Calculated properties

When MnO2 (rutile, P42/mnm) is measured, the ordered moment is 2.34 μB (for Mn, neutron scattering). According to r²SCAN+U, lambda-MnO2 has a site moments (Mn) of 2.70 μB and a site moments (O) of -0.04 μB.
According to r2SCAN, Ni15PdGe4 (P4/mmm) has a site moments (Pd) of 0.26 μB.
At the r2SCAN level, SrCrIn5 (P4/mmm) shows a site moments (Sr) of -0.04 μB and a site moments (Cr) of 3.63 μB.
According to r2SCAN, Ti3FeCo2 (P-3m1) has a site moments (Fe) of 1.44 μB.